{"formula": "Pd4Ni2Si5Ge3", "sg": "#8", "xc": "r²SCAN", "remark": "doubtful: the cells may differ in a second way, such as a distortion that only some of them made, so their differences needn't come from the stated change", "energy of mixing from Pd2NiGe4 and Pd2NiSi4 in the R-3m structure [meV/atom]": 16.92}
{"formula": "In3Ga2P4Sb", "sg": "#160", "case": "(11-20) surface, slab thickness = 6.2 Å", "xc": "HSE06", "electron affinity [eV]": 4.46}
{"formula": "U2Ni3Al", "sg": "#194", "case": "(10-10) surface, slab thickness = 8.9 Å", "xc": "r²SCAN", "remark": "doubtful", "surface energy [J/m²]": 1.80}
{"formula": "BaPbZr2O6", "sg": "#225", "xc": "PBEsol", "volume [Å³ per atom]": 14.4}
{"formula": "BaNi2As2O8", "sg": "R-3", "case": "Ir substituting for As, 1 in 8", "xc": "r²SCAN", "calculated widest gap near the Fermi level [eV]": 1.040, "calculated gap between filled and empty levels [eV]": 1.040}
{"formula": "YScPd", "sg": "Pnma", "xc": "PBEsol", "bulk modulus [GPa]": 80}
{"formula": "bridgmanite (MgSiO3)", "case": "point defect Cu(Mg), substituted fraction x = 1/8", "xc": "HSE06", "substitution energy [eV]": 5.05}
{"formula": "YAlO3 perovskite", "case": "point defect Cd(Y), substituted fraction x = 1/8", "xc": "optB88-vdW", "remark": "doubtful: it includes the strain energy of another functional's geometry", "substitution energy [eV]": 8.48}
{"formula": "V12Ge3As", "sg": "#202", "xc": "rMS-RPBEl", "remark": "doubtful: it includes the strain energy of another functional's geometry", "energy of mixing from V3Ge and V3As in the Pm-3n structure [meV/atom]": -3.160}
{"formula": "orthorhombic PtSi", "sg": "Pnma", "case": "Zr substituting for Pt, 1 in 16", "xc": "r²SCAN", "lattice constant a [Å]": 5.627, "lattice constant b [Å]": 3.596, "lattice constant c [Å]": 6.047, "mean distance from the doped site to its 10 nearest neighbours [Å]": 2.767, "change in volume per atom [%]": 1.469}
{"formula": "NbMnRuIr", "sg": "F-43m", "case": "(110) surface, 4.4 Å film", "xc": "PBEsol+DMFT", "largest lasting moment of a d shell in the paramagnet [μB]": 3.831, "largest instantaneous moment of a d shell [μB]": 3.952}
{"formula": "TiRhAs", "sg": "#216", "experimental value": "TiRhAs (Pnma): volume = 14.88 Å³/atom (diffraction)", "xc": "vdW-DF3-opt2", "volume [Å³ per atom]": 16.8}
{"formula": "YbHgSn", "sg": "P63mc", "case": "(11-20) surface, 4.8 Å film", "xc": "HSE06", "remark": "doubtful: the cells may differ in a second way, such as a distortion that only some of them made, so their differences needn't come from the stated change", "density of states within about 0.2 eV of the Fermi level [states/eV per atom]": 0.440}
{"formula": "Mn3CrFe3Co4Si5", "sg": "#160", "xc": "MACE-MPA-0 (machine-learned potential)", "volume [Å³ per atom]": 10.8}
{"formula": "orthorhombic AgCNS", "sg": "Pnnm", "case": "W substituting for Ag, 1 in 8", "xc": "PET-OMat-S (machine-learned potential)", "substitution energy [eV]": 2.81}
{"formula": "TiNbCAs", "sg": "#164", "xc": "r²SCAN", "density of states within about 0.2 eV of the Fermi level [states/eV per atom]": 0.245}